First-principles data

PBEsol gives barium zinc fluoride (BaZnF4) (space group Cmc21, #36) a computed direct band gap of 4.69 eV. In the lab, Cr3Ga (Pm-3n) shows a formation enthalpy of -47.2 kJ/mol, or -0.1223 eV/atom (powder, 298 K, direct synthesis calorimetry). r²SCAN+D3 gives A15 Cr3Ga a ΔEf of 0.0 eV per atom. When Mg2Ge (Fm-3m) is measured, the static permittivity is 21.7. HSEsol gives cubic magnesium germanide a static dielectric constant of 20. In the lab, Ba5O15Ta4 (P-3m1) shows a static permittivity of 28 (ceramic, at 5.55 GHz). revPBE predicts that Ba5O15Ta4 (space group P-3m1, #164) has a static dielectric constant of 79.